1. PtCuNi (F4̄3m, cubic): EAM (force field) elastic constant C11 147.5 GPa, elastic constant C12 144.6 GPa, elastic constant C44 -18.94 GPa
2. Cs₂PdI₆ (Fm3̄m, cubic), ε_[110] = -2%, uniaxial: GGA-PBEsol volume 38.5 Å³ per atom
3. NaHNb₂O₆ (R3, rhombohedral): DFT-LDA calculated smallest direct gap 2.971 eV
4. Hf₂TiS₆ (C2/m, monoclinic), +2% biaxial (001) strain at constant perpendicular cell length: PBE+D3(BJ) hole mass (harmonic mean over directions) 0.617 m_e, energy relative to the unstrained cell 8.164 meV/atom, mean in-plane stress, positive in tension 3.255 GPa
5. SrCaHf₂O₆ (P4/mmm, tetragonal): DFT-LDA density 7.232 g/cm³, mean distance to the nearest neighbour 2.195 Å, lattice constant a 5.734 Å, lattice constant c 4.054 Å, mean distance from the Hf site to its 6 nearest neighbours 2.027 Å
6. GdV₂Ge₂ (I4/mmm, tetragonal): LDA (VWN) magnetic moment 1.41 μB per atom
7. cubic CaZrO3 (Pm-3m), at 3 GPa: GW (G₀W₀@PBE) calculated smallest direct gap 5.461 eV
8. Ti₂HfCN₂ (Immm, orthorhombic), -0.8% (100) biaxial strain: PET-OMat-S (machine-learned potential) volume 10.5 Å³ per atom
9. SnZnTe₂ (I4/mcm, tetragonal): DFT-LDA density of states within about 0.2 eV of the Fermi level 0.456 states/eV per atom
10. stannite Cu₂ZnSiS₄: MACE-MPA-0 (machine-learned potential) volume 18.5 Å³ per atom; vs measured: Cu2ZnSiS4 (Pmn21): volume 18.26 Å³/atom (296 K, diffraction)
11. Ba₃CaV₄O₁₂ (Pmmm, orthorhombic): r²SCAN largest spin moment on one atom 1.240 μB
12. TiRuIrAl (P4mm): r²SCAN volume 14.0 Å³ per atom
13. Ca4HfN4 (P-1), +2% biaxial strain in the (100) plane: GGA-PBEsol volume 16.9 Å³ per atom
14. Rb₂TaNbO₆ (Pmm2, orthorhombic): GGA-PBEsol (remark: doubtful) electron effective mass 0.49 electron masses
15. YAH (YAlO₃): HSE06@PBE calculated smallest direct gap 5.748 eV
16. Ru₂Cl₃Br₃ (Amm2, orthorhombic), ε_[100] = +2%, uniaxial: rev-vdW-DF2 volume 24.4 Å³ per atom
17. CoPtSi₂ (P4/mmm, tetragonal): GGA-PBE (remark: doubtful: it includes the strain energy of another functional's geometry) formation energy -0.24 eV per atom
18. Ga₂Al₂NP₃ (Pm, monoclinic), +3% [010]/[001] shear strain: PET-OMAD-S (machine-learned potential) energy relative to the unstrained cell 2.560 meV/atom, shear stress 1.512 GPa
19. In₃GaTeSe₃ (P3m1, trigonal), uniaxial [0001] strain of +2%, laterally clamped: PET-MAD-S 1.6+D3(BJ) (machine-learned potential) energy relative to the unstrained cell 1.294 meV/atom, uniaxial stress, positive in tension 0.664 GPa
20. Al₂Cu (P3̄m1, trigonal), +1.5% (112̄0) biaxial strain: GGA-PBE lowest optical phonon at the zone centre (negative if imaginary) 146.5 cm⁻¹
21. KWO3 (Pm-3m): GGA-PBEsol volume 12.0 Å³ per atom
22. InBSb2 (R3m): PET-OMat-S (machine-learned potential) (remark: without LO-TO splitting) highest zone-center phonon 492 cm⁻¹
23. CuZnO₂ (R3̄m, rhombohedral): GGA-PBEsol (remark: without LO-TO splitting) highest zone-center phonon 448 cm⁻¹
24. GaP: r²SCAN (remark: without LO-TO splitting) highest zone-center phonon 360 cm⁻¹; vs measured: highest zone-centre phonon 364.8 cm⁻¹ (far-infrared ellipsometry)
25. SnGeSi6 (P-42m), at 2 GPa: SevenNet-0 (machine-learned potential) (remark: without LO-TO splitting) highest zone-center phonon 414 cm⁻¹
26. TiNb (P3m1, trigonal): TPSS density of states within about 0.2 eV of the Fermi level 1.362 states/eV per atom
27. LiAgP₂S₆ (C2, monoclinic): GGA-PBE electron effective mass 1.45 electron masses
28. LiAgS₂ (Pnnm, orthorhombic), ε_[001] = -0.75%, uniaxial: GGA-PBEsol calculated band gap 0.40 eV
29. Fe₂CoNi (P4/mmm, tetragonal): rSCAN volume 11.4 Å³ per atom
30. siderite (FeCO3) (R-3c), +4.5% shear strain between [1-100] and [0001]: GGA-PBEsol magnetic moment 0.80 μB per atom
31. CoNiTi₂O₆ (R3, rhombohedral), ε_[0001] = +2.4%, uniaxial: r²SCAN (remark: not the ground state) mean transverse strain -0.560 %
32. cubic BAs: MACE-MPA-0 (machine-learned potential) bulk modulus 173 GPa; vs measured: bulk modulus 148 GPa (zinc blende)